Crystal; Symmetry; System; Method; Remark; Calculated bandgap energy [eV]; measured
MnHgSSe (112̄0); #156; thickness t = 8.3 Å; DFT (PBEsol); -; 0.2; -
Hf₂TeSO₁₀; #26; -; r2SCAN meta-GGA; -; 2.1; -
HfNb₃Ti₂C₆ (100); #12; thickness t = 19.9 Å; DFT-LDA; -; 0.0; -
AlAsO4; I-4; -; DFT (PBEsol); -; 4.4; -
GeSiO4; P21/c; (001) surface, 9.4 Å film; HSE06@PBE; -; 4.4; -
ScAlN2; R3m; (11-20) surface, 9.8 Å film; HSE06 hybrid DFT; -; 3.0; -
wurtzite ZnTe (101̄0); #186; thickness t = 11.1 Å; HSE06@PBE; -; 2.6; ZnTe (P63mc): band gap = 2.3 eV (nanostructure, micro-photoluminescence of single nanowires at room temperature)
KNa2Nb3S9; P3m1; -; PBE0@PBE; -; 2.0; -
ordered W₀.₅Mo₀.₅Se₁.₅Te₀.₅; #26; -; GLLB-SC; -; 1.2; -
LiNbO₃ (001); #15; thickness t = 14.7 Å; HSEsol; -; 4.1; bulk LiNbO3 (R3c): optical gap = 3.72 eV (single crystal, nominally pure, congruent composition (Li-deficient), optical transmission edge)
IrRhAl₂ (110); #123; thickness t = 8.4 Å; r2SCAN+rVV10; -; 0.0; -
PbSbAsO₆ (112̄0); #149; thickness t = 7.8 Å; DFT (PBE); -; 2.5; -
W2SeTe3; Pm; sheet, 2 layers; vdW-DF-cx; -; 0.0; -
ZnNiIn4O8; F-43m; -; DFT (PBEsol); -; 0.0; -
delafossite PdCoO₂ (112̄0); #166; thickness t = 8.6 Å; DFT (PBE); -; 0.0; bulk PdCoO2 (R-3m): band gap = 0 eV (a metal, no gap)
Pt₂Al₃; #164; -; DFT-LDA; -; 0.0; -
wurtzite AlSb (112̄0); -; thickness t = 4.4 Å; PBE+D3; -; 1.5; bulk AlSb (sphalerite, F-43m): band gap = 1.6 eV (298 K)
B6P; R-3m; (0001) surface, 7.9 Å film; r2SCAN meta-GGA; -; 1.5; bulk B6P (R-3m): band gap = 3.35 eV
ordered LiZnP₀.₅As₀.₅ (112̄0); #160; thickness t = 8.3 Å; DFT (PBE); -; 1.2; -
Si2N2O; Cmc21; -; PBE0; -; 7.3; -
alpha-TiCl₃; -; 2D sheet, thickness of 2 layers; rev-vdW-DF2; -; 0.0; -
Ti8CN3; C222; -; AM05; -; 0.0; -
r-BN; -; 2D sheet, thickness of 4 layers; rev-vdW-DF2; -; 4.0; BN (R3m): optical gap = 6.15 eV (film, 1 layer, 4 K, deep-UV reflectance contrast)
WTiSi₂ (010); #187; thickness t = 4.5 Å; DFT (PBE); -; 0.0; -
face-centered cubic Li (110); -; thickness t = 7.6 Å; r2SCAN meta-GGA; -; 0.0; bulk Li (bcc, Im-3m): band gap = 0 eV (a metal, no gap)
KMgSb; P4/nmm; (100) surface, 9.7 Å film; HSE06@PBE; -; 1.5; -
rhombohedral GeSe; R3m; sheet, 2 layers; rev-vdW-DF2; doubtful; 1.1; GeSe (Pnma): band gap = 1.26 eV (nanostructure, 4 layers, diffuse reflectance)
ordered LiTa₀.₅Nb₀.₅O₃; #146; -; DFT (PBE); -; 3.6; -
GeSi2N4; Pm; -; HSE06@PBE; -; 5.0; -
2H epsilon-GaSe; -; 2D sheet, thickness of 4 layers; HSE06@PBE; -; 1.8; GaSe (trilayer, P-6m2): band gap = 2.3 eV (few layers, film, 3 layers, scanning tunnelling spectroscopy)
anatase-type ZrO2; I41/amd; (110) surface, 4.2 Å film; HSE06@PBE; -; 4.7; bulk ZrO2 (phase not stated): band gap = 5.8 eV
MnBiSe₂I; #12; -; DFT-LDA; -; 0.4; -